Computed values

With DFT (PBE), we obtain for cubic AgGa$_{2}$Li [Fm$\bar{3}$m, #225] a cell volume per atom of 16.8 A^3/atom.
With DFT (PBE), we obtain for brizziite (sodium antimonate) ((0001) biaxial strain, ε$_{∥}$ = +2.4%, ε$_{⊥}$ = 0) an E$_{strained}$ − E$_{unstrained}$ of 12.58 meV/atom and a mean in-plane stress (negative in compression) of 6.208 GPa.
With r2SCAN meta-GGA, we obtain for α-cristobalite silica (+1.5% isotropic strain within the (001) plane) an E$_{strained}$ − E$_{unstrained}$ of 1.170 meV/atom and a mean in-plane stress (negative in compression) of 0.843 GPa.
In the lab, unstrained GeO2 (rutile, P42/mnm) shows a band gap of 4.68 eV. Calculations on tetragonal germanium dioxide ((001) biaxial strain, ε$_{∥}$ = +2%, ε$_{⊥}$ = 0) with HSE06@PBE yield a computed E$_{g}$ (direct) of 2.895 eV.
With DFT (PBEsol), we obtain for monoclinic ordered In$_{0.5}$Ga$_{0.5}$P$_{0.25}$As$_{0.75}$ [Pm, #6] a lattice parameter a of 5.797 Å, a unit-cell parameter b of 4.103 Å, a c-axis lattice parameter of 8.263 Å, a mass density of 5.279 g/cm^3, a mean NN distance of 2.460 Å and a conventional unit cell angle β of 90.09 deg.
Calculations on trigonal C$_{6}$PbSi$_{5}$ [P3m1, #156] ((0001) biaxial strain, ε$_{∥}$ = -3.6%, ε$_{⊥}$ = 0) with PET-OMat-S (machine-learned potential) yield an E$_{strained}$ − E$_{unstrained}$ of 46.84 meV/atom and a mean in-plane stress (negative in compression) of -19.57 GPa.
With DFT (PBE), we obtain for LaNbO4 [I41/a] (+1% biaxial strain in the (001) plane) an E$_{strained}$ − E$_{unstrained}$ of 1.776 meV/atom and a mean in-plane stress (negative in compression) of 2.149 GPa.
Calculations on In4AlP5 [Imm2] with DFT (PBEsol) yield a CBM effective mass of 0.07 m0.
With DFT (PBEsol), we obtain for trigonal CGeSnV [P3m1, #156] (remark: not the ground state) a mass density of 5.966 g/cm^3, a mean NN distance of 2.124 Å, a lattice parameter a of 3.412 Å, a c-axis lattice parameter of 7.020 Å and an average distance from the V site to the atoms in its nearest-neighbour shell of 1.913 Å.
As measured, unstrained Ba2ZrTiO6 (alloy, Pm-3m) has a band gap of 3.3 eV (diffuse reflectance). Calculations on Ba2ZrTiO6 [P4/mmm] (+1.5% biaxial strain in the (110) plane) with PBE0 yield a computed band-gap energy of 4.23 eV.
Calculations on tetragonal GeHfO$_{8}$Zr$_{2}$ [P$\bar{4}$m2, #115] with DFT (PBE) yield a mass density of 6.903 g/cm^3, a mean NN distance of 2.018 Å, a lattice parameter a of 3.548 Å, a c-axis lattice parameter of 10.73 Å and an avg. NN distance at the Ge site (4 neighbors) of 1.979 Å.
With PET-OMat-S (machine-learned potential), we obtain for cubic RuSi$_{2}$ [Fm$\bar{3}$m, #225] (using the CoSi$_{2}$ cell parameters) a minimum optical phonon frequency ω$_{min}$ at the Γ point (imaginary modes negative) of 385.3 cm-1.